SnGe$_{2}$SiSe$_{8}$ (P$\bar{4}$), -0.5% (100) biaxial strain by MACE-MPA-0 (machine-learned potential) → cell volume per atom 29.5 Å³/atom
hcp Al (P63/mmc), +0.8% uniaxial strain along [0001] by PET-OMat-S (machine-learned potential) → cell volume per atom 16.6 Å³/atom [measured: unstrained Al (Fm-3m): volume = 16.41 Å³/atom (diffraction)]
Sr3GeO (Pnma), +0.75% biaxial strain in the (001) plane by DFT (PBEsol) → cell volume per atom 25.5 Å³/atom [measured: unstrained Sr3GeO (Pnma): volume = 25.73 Å³/atom (diffraction)]
NiCoCaGe$_{2}$ (I$\bar{4}$m2), -2% (001) biaxial strain by PET-OMat-S (machine-learned potential) → cell volume per atom 16.3 Å³/atom
Al$_{2}$NiPt (Pm$\bar{3}$m) by r2SCAN meta-GGA → cell volume per atom 13.1 Å³/atom
IrRu$_{3}$ (Immm) by MACE-MPA-0 (machine-learned potential) → cell volume per atom 14.6 Å³/atom
Ga$_{5}$Ir$_{2}$ (C2/c), -3% axial strain in the [010] direction by HSE03 → cell volume per atom 16.0 Å³/atom
Ga$_{6}$P$_{2}$AsSb$_{3}$ (P3m1), +2% (0001) biaxial strain by r2SCAN meta-GGA → cell volume per atom 25.7 Å³/atom
InZr$_{2}$N (P6$_{3}$/mmc), +1.6% (0001) biaxial strain by HSE06 hybrid DFT → cell volume per atom 17.6 Å³/atom
Pb3Sn2Se5 (I4/mmm), -0.5% biaxial strain in the (001) plane by r2SCAN meta-GGA → cell volume per atom 28.4 Å³/atom
SrO$_{2}$ (I4/mmm) by MACE-MPA-0 (machine-learned potential) → cell volume per atom 14.8 Å³/atom [measured: volume = 13.76 Å³/atom (diffraction)]
SnGeSi$_{4}$C$_{4}$ (Cm), -2.4% (010) biaxial strain by DFT (PBEsol) → cell volume per atom 12.6 Å³/atom